Simulation summary

HgCd2ZnSe4 [I-42m], temperature: 300 by r²SCAN+rVV10 => lattice thermal conductivity in its best direction at 300 K by the Boltzmann equation in r2SCAN 1.34 W/(m K), mean lattice thermal conductivity with one isotope of each element at 300 K by the Boltzmann equation in r2SCAN 1.35 W/(m K), share of the heat-carrying phonons' scattering that is by four-phonon collisions in r2SCAN with dispersion forces at 300 K 37 %, free path beyond which half of the heat is carried at 300 K by the Boltzmann equation in r2SCAN 16.3 nm, lattice thermal conductivity along a at 300 K by the Boltzmann equation in r2SCAN 1.34 W/(m K), lattice thermal conductivity along b at 300 K by the Boltzmann equation in r2SCAN 1.34 W/(m K)
CsScHf7O16 [P1], temperature: 300 by r²SCAN => lattice thermal conductivity in its best direction at 300 K by the Boltzmann equation in r2SCAN 9.53 W/(m K), mean lattice thermal conductivity with one isotope of each element at 300 K by the Boltzmann equation in r2SCAN 5.51 W/(m K), share of the heat-carrying phonons' scattering that is by four-phonon collisions at 300 K by the Boltzmann equation in r2SCAN 5.7 %, free path beyond which half of the heat is carried at 300 K by the Boltzmann equation in r2SCAN 49.8 nm, lattice thermal conductivity along a at 300 K by the Boltzmann equation in r2SCAN 3.69 W/(m K), lattice thermal conductivity along b at 300 K by the Boltzmann equation in r2SCAN 9.53 W/(m K)
ThMo6Se2S6 [R-3], temperature: 300 by r²SCAN => lattice thermal conductivity in its best direction at 300 K by the Boltzmann equation in r2SCAN 4.05 W/(m K), mean lattice thermal conductivity with one isotope of each element at 300 K by the Boltzmann equation in r2SCAN 3.54 W/(m K), share of the heat-carrying phonons' scattering that is by four-phonon collisions at 300 K by the Boltzmann equation in r2SCAN 8.7 %, free path beyond which half of the heat is carried at 300 K by the Boltzmann equation in r2SCAN 40.0 nm, lattice thermal conductivity along a at 300 K by the Boltzmann equation in r2SCAN 3.17 W/(m K), lattice thermal conductivity along b at 300 K by the Boltzmann equation in r2SCAN 3.17 W/(m K)
Cs3CuSiTe4 [P212121], temperature: 300 by r²SCAN => lattice thermal conductivity in its best direction at 300 K by the Boltzmann equation in r2SCAN 0.26 W/(m K), mean lattice thermal conductivity with one isotope of each element at 300 K by the Boltzmann equation in r2SCAN 0.24 W/(m K), share of the heat-carrying phonons' scattering that is by four-phonon collisions at 300 K by the Boltzmann equation in r2SCAN 9.6 %, free path beyond which half of the heat is carried at 300 K by the Boltzmann equation in r2SCAN 10.9 nm, lattice thermal conductivity along a at 300 K by the Boltzmann equation in r2SCAN 0.21 W/(m K), lattice thermal conductivity along b at 300 K by the Boltzmann equation in r2SCAN 0.24 W/(m K)
Rb2WO2F4 [P21/m] by r²SCAN => lattice thermal conductivity in its best direction at 300 K by the Boltzmann equation in r2SCAN 0.74 W/(m K)
Cu2In2SeS3 [C2] by r²SCAN => lattice thermal conductivity in its best direction at 300 K by the Boltzmann equation in r2SCAN 7.61 W/(m K)
P2O5 [P321], temperature: 300, grain: 20 by r²SCAN => lattice thermal conductivity in its best direction at 300 K by the Boltzmann equation in r2SCAN 19.38 W/(m K), mean lattice thermal conductivity with one isotope of each element at 300 K by the Boltzmann equation in r2SCAN 17.75 W/(m K), share of the heat-carrying phonons' scattering that is by four-phonon collisions at 300 K by the Boltzmann equation in r2SCAN 8.4 %, free path beyond which half of the heat is carried at 300 K by the Boltzmann equation in r2SCAN 64.7 nm, lattice thermal conductivity along a at 300 K by the Boltzmann equation in r2SCAN 19.38 W/(m K), lattice thermal conductivity along b at 300 K by the Boltzmann equation in r2SCAN 19.38 W/(m K)
h-MgO [P63/mmc], temperature: 300 by r²SCAN => lattice thermal conductivity in its best direction at 300 K by the Boltzmann equation in r2SCAN 128.02 W/(m K), mean lattice thermal conductivity with one isotope of each element at 300 K by the Boltzmann equation in r2SCAN 88.31 W/(m K), share of the heat-carrying phonons' scattering that is by four-phonon collisions at 300 K by the Boltzmann equation in r2SCAN 5.3 %, free path beyond which half of the heat is carried at 300 K by the Boltzmann equation in r2SCAN 84.3 nm, lattice thermal conductivity along a at 300 K by the Boltzmann equation in r2SCAN 58.48 W/(m K), lattice thermal conductivity along b at 300 K by the Boltzmann equation in r2SCAN 58.48 W/(m K); vs experiment: MgO (Fm-3m): thermal conductivity 60 W/(m K) (295 K)
tetragonal YOF, temperature: 300 by r²SCAN => lattice thermal conductivity in its best direction at 300 K by the Boltzmann equation in r2SCAN 6.60 W/(m K), mean lattice thermal conductivity with one isotope of each element at 300 K by the Boltzmann equation in r2SCAN 5.60 W/(m K), share of the heat-carrying phonons' scattering that is by four-phonon collisions at 300 K by the Boltzmann equation in r2SCAN 10.0 %, free path beyond which half of the heat is carried at 300 K by the Boltzmann equation in r2SCAN 3.9 nm, lattice thermal conductivity along a at 300 K by the Boltzmann equation in r2SCAN 6.60 W/(m K), lattice thermal conductivity along b at 300 K by the Boltzmann equation in r2SCAN 6.60 W/(m K)
YVO4 [I41/amd], temperature: 300 by r²SCAN => lattice thermal conductivity in its best direction at 300 K by the Boltzmann equation in r2SCAN 11.55 W/(m K), mean lattice thermal conductivity with one isotope of each element at 300 K by the Boltzmann equation in r2SCAN 9.29 W/(m K), share of the heat-carrying phonons' scattering that is by four-phonon collisions at 300 K by the Boltzmann equation in r2SCAN 7.9 %, free path beyond which half of the heat is carried at 300 K by the Boltzmann equation in r2SCAN 23.1 nm, lattice thermal conductivity along a at 300 K by the Boltzmann equation in r2SCAN 8.14 W/(m K), lattice thermal conductivity along b at 300 K by the Boltzmann equation in r2SCAN 8.14 W/(m K); vs experiment: thermal conductivity 8.9 W/(m K) (in the basal plane, 295 K, quasi-one-dimensional flash method)
AgCuSiTe3 [Cc], temperature: 300 by r²SCAN => lattice thermal conductivity in its best direction at 300 K by the Boltzmann equation in r2SCAN 1.79 W/(m K), mean lattice thermal conductivity with one isotope of each element at 300 K by the Boltzmann equation in r2SCAN 1.71 W/(m K), share of the heat-carrying phonons' scattering that is by four-phonon collisions at 300 K by the Boltzmann equation in r2SCAN 18.6 %, free path beyond which half of the heat is carried at 300 K by the Boltzmann equation in r2SCAN 112.6 nm, lattice thermal conductivity along a at 300 K by the Boltzmann equation in r2SCAN 1.77 W/(m K), lattice thermal conductivity along b at 300 K by the Boltzmann equation in r2SCAN 1.68 W/(m K)
ZnGeO3 ilmenite, temperature: 300, grain: 20 by r²SCAN => lattice thermal conductivity in its best direction at 300 K by the Boltzmann equation in r2SCAN 11.17 W/(m K), mean lattice thermal conductivity with one isotope of each element at 300 K by the Boltzmann equation in r2SCAN 10.06 W/(m K), share of the heat-carrying phonons' scattering that is by four-phonon collisions at 300 K by the Boltzmann equation in r2SCAN 10.7 %, free path beyond which half of the heat is carried at 300 K by the Boltzmann equation in r2SCAN 47.3 nm, lattice thermal conductivity along a at 300 K by the Boltzmann equation in r2SCAN 11.17 W/(m K), lattice thermal conductivity along b at 300 K by the Boltzmann equation in r2SCAN 11.17 W/(m K)